Calculated properties

When orthorhombic SrTaNO2 in Ama2, #40 is calculated with PBEsol, the theoretical smallest direct gap is 1.319 eV. As measured, SrTaNO2 (tetragonal perovskite, I4/mcm) has a band gap of 2.1 eV (powder, diffuse reflectance). When orthorhombic tungsten(VI) oxide in Cmcm, #63 (+2.4% (010) biaxial strain, out-of-plane dimension fixed) is calculated with HSE06@PBE, the theoretical smallest direct gap is 2.981 eV. Measurements on unstrained WO3 (P21/c) find a smallest direct gap of 3.5 eV (direct optical gap, photoelectrochemical). We ran AM05 on zinc-blende SiGe in F-43m (at 3 GPa) and found that its theoretical smallest direct gap is 2.264 eV. When tetragonal Au5HCl4 in I4/mmm, #139 (at 4.5 gigapascals) is calculated with B3LYP, the theoretical smallest direct gap is 1.407 eV. We ran PBE on HfZrO4 in Pmmn (+1.6% uniaxial strain along [001], other dimensions held) and found that its theoretical smallest direct gap is 4.233 eV. We ran PBE on Ba3SnTi2O9 in Cmmm and found that its theoretical smallest direct gap is 2.444 eV. We ran SCAN on BaPbZr2O6 in Pmm2 and found that its theoretical smallest direct gap is 3.896 eV. When cubic BaZrO3 in Pm-3m (-2% uniaxial strain along [111]) is calculated with HSE06@PBE, the theoretical smallest direct gap is 5.101 eV. Experimentally, unstrained BaZrO3 (cubic perovskite, Pm-3m) has a smallest direct gap of 4.89 eV (UV-visible transmittance). We ran PBE on zinc-blende AlP in F-43m and found that its theoretical smallest direct gap is 3.062 eV. In the lab, it shows a smallest direct gap of 3.62 eV (zincblende, 298 K). When CsPbClBr2 in P4/mmm (at 2 GPa) is calculated with GW (G0W0 from PBE), the theoretical smallest direct gap is 2.495 eV. When CsPbClBr2 (alloy, Pnma) at ambient pressure is measured, the band gap is 2.59 eV. When monoclinic yttrium orthoaluminate in C2/m, #12 is calculated with PBE, the theoretical smallest direct gap is 4.029 eV. When trigonal lithium hexafluorostannate in P-31m, #162 is calculated with GW (G0W0 from PBE), the theoretical smallest direct gap is 9.179 eV. When PbSb2O6-type calcium metaantimonate (uniaxially strained by +2.25% along [1-100]) is calculated with GW (G0W0 from PBE), the theoretical smallest direct gap is 4.972 eV. We ran HSEsol on orthorhombic Al2NP in Amm2, #38 and found that its theoretical smallest direct gap is 0.475 eV. When zinc-blende indium phosphide ((001) plane strained biaxially by -1.2%) is calculated with r2SCAN0, the theoretical smallest direct gap is 2.408 eV. As measured, unstrained InP (zincblende, F-43m) has a band gap of 1.29 eV (300 K). We ran B3LYP on zinc-blende ZnS and found that its theoretical smallest direct gap is 3.626 eV. As measured, it has a band gap of 3.6 eV (sphalerite, at Γ).